Benchmark for LiCu3TiSe4 (P-43m)

Band gap
- calculated, r²SCAN+rVV10: 1.46 eV
- calculated, HSE06: 2.21 eV
- calculated, HISS: 2.55 eV
- calculated, DD-r²SCANH with spin-orbit coupling: 2.35 eV
- calculated, rev-vdW-DF2: 1.23 eV
- calculated, PBE: 1.27 eV
- calculated, PBEsol: 1.28 eV
- calculated, WC: 1.27 eV
- calculated, r²SCAN+SOC: 1.46 eV
- calculated, r2SCAN: 1.47 eV
- experiment: 1.86 eV (powder, diffuse reflectance)

Lattice constant a
- calculated, HSE06: 5.752 Å
- experiment: 5.712 Å (single crystal, 293 K, single-crystal X-ray diffraction)